Computed values

Q: What does DD-r²SCANH with spin-orbit coupling give for ordered Sr1.5Ca1.5P2 (P3m1, #156)?
A: The calculated band gap is 2.81 eV.

Q: What does DD-r²SCANH with spin-orbit coupling give for LaBO3 (lanthanum borate) (R-3c, #167)?
A: The calculated band gap is 7.83 eV.

Q: What does HSE06 give for ZnSiAs2 (Pna21)?
A: The calculated band gap is 1.69 eV.
Experiment gives ZnSiAs2 (chalcopyrite, I-42d) a band gap of 1.7 eV (300 K, direct).

Q: What does r2SCAN give for LuBiHfO2 (I4mm, #107)?
A: The calculated band gap is 0.00 eV.

Task: estimate the PBE result for CsH2PO4 (P21).
Answer: calculated band gap 5.07 eV

Q: What does HSE06 give for NaCaBi (F-43m, #216)?
A: The calculated band gap is 1.61 eV.

Q: What does HSE06 give for Li2PtO3 (lithium platinate) (C2/m, #12)?
A: The calculated band gap is 3.74 eV.
Experiment gives Li2PtO3 (C2/m) a band gap of 2.3 eV (UV-visible reflectance).

Q: What does DD-r²SCANH with spin-orbit coupling give for Cs2TlSbCl6 (Fm-3m)?
A: The calculated band gap is 1.95 eV.